Computed values

## Rh2In9 in P21/c
BEEF-vdW results
remark: doubtful: it includes the strain energy of another functional's geometry
heat of formation: -0.2 eV per atom

## YScZnIn in P42/mmc
HSE06 hybrid DFT results
heat of formation: -0.5 eV per atom

## Sc4CP2 in Pbam
DFT (PBEsol) results
heat of formation: -1.1 eV per atom

## Ni6SnTeSe in I4mm
HSE06 hybrid DFT results
remark: doubtful: it includes the strain energy of another functional's geometry
heat of formation: -0.2 eV per atom

## NaAcPb2S4 in I-4m2
HSE06 hybrid DFT results
heat of formation: -1.3 eV per atom

## Y2ScGa3O9 in P63
HSE06 hybrid DFT results
heat of formation: -2.9 eV per atom

## Cs2CdGeO4 in I-4
DFT (PBEsol) results
heat of formation: -1.6 eV per atom

## Na2CrO4 in I-42m
r2SCAN+rVV10 results
heat of formation: -2.0 eV per atom
measured: Na2CrO4 (Cmcm): formation enthalpy = -317.6 kcal/mol, or -1.967 eV/atom (298 K)

## Co4Pd in R-3m
r2SCAN meta-GGA results
heat of formation: 0.1 eV per atom

## CaCuAl in Pnma
GAM results
remark: doubtful: it includes the strain energy of another functional's geometry
heat of formation: 0.1 eV per atom

## Cs2NaFeH6 in P-3m1
HSE06 hybrid DFT results
remark: doubtful: it includes the strain energy of another functional's geometry
heat of formation: -0.1 eV per atom

## MgPdGa in Pnma
r2SCAN meta-GGA results
heat of formation: -0.6 eV per atom

## InGa3AlP5 in Cm
DFT (PBEsol) results
heat of formation: -0.4 eV per atom

## Sr2CaMgCl8 in Immm
HSE06 hybrid DFT results
heat of formation: -2.4 eV per atom

## Rb2HgO2 in I4/mmm
HSE06 hybrid DFT results
heat of formation: -1.0 eV per atom

## MgLa3Zn4 in R-3m
DFT (PBEsol) results
heat of formation: -0.2 eV per atom

## SrNb2O6 in P-31m
HSE06 hybrid DFT results
heat of formation: -3.0 eV per atom

## AgCu4 in I4/mmm
HSE06 hybrid DFT results
remark: doubtful: it includes the strain energy of another functional's geometry
heat of formation: 0.1 eV per atom

## Cd3ZnTe3Se in Cm
DFT (PBEsol) results
heat of formation: -0.4 eV per atom

## In2Se3S2 in Cm
rev-vdW-DF2 results
heat of formation: -0.3 eV per atom

## ZrRuRhGa in F-43m
rVV10 results
remark: doubtful: it includes the strain energy of another functional's geometry
heat of formation: -0.7 eV per atom

## Ti3WIr2 in P4/mmm
rev-vdW-DF2 results
remark: doubtful: it includes the strain energy of another functional's geometry
heat of formation: -0.6 eV per atom

## ordered Sc0.5In0.5N in P3m1
N12 results
remark: doubtful: it includes the strain energy of another functional's geometry
heat of formation: -0.6 eV per atom

## BaN6 in P21/m
HSE06 hybrid DFT results
remark: doubtful
heat of formation: -0.1 eV per atom
measured: formation enthalpy = -22.26 kJ/mol (thermochemical measurement)

## ScSnO2 in R-3m
DFT-LDA results
remark: doubtful: it includes the strain energy of another functional's geometry
heat of formation: -2.8 eV per atom

## Cu2CdGeSeTe3 in Cm
HSE06 hybrid DFT results
heat of formation: -0.3 eV per atom

## Ba3CaCo2Na2N2 in Fmmm
SevenNet-0 (machine-learned potential) results
heat of formation: -0.1 eV per atom

## CsIBr in Cm
HSE06 hybrid DFT results
heat of formation: -1.3 eV per atom

## Sn5Se6 in C2/m
DFT-LDA results
heat of formation: -0.4 eV per atom

## Nb3VTe8 in R-3m
r2SCAN+D3(BJ) results
remark: not the ground state
heat of formation: -0.5 eV per atom

## ZrTiWSi2 in Cmmm
PET-OMAD-S (machine-learned potential) results
heat of formation: -0.8 eV per atom

## Rb2Hg3Sn2S8 in P-1
HSE06 hybrid DFT results
remark: doubtful: it relaxed to a cell whose proportions differ from the given one's by over 8%
heat of formation: -0.6 eV per atom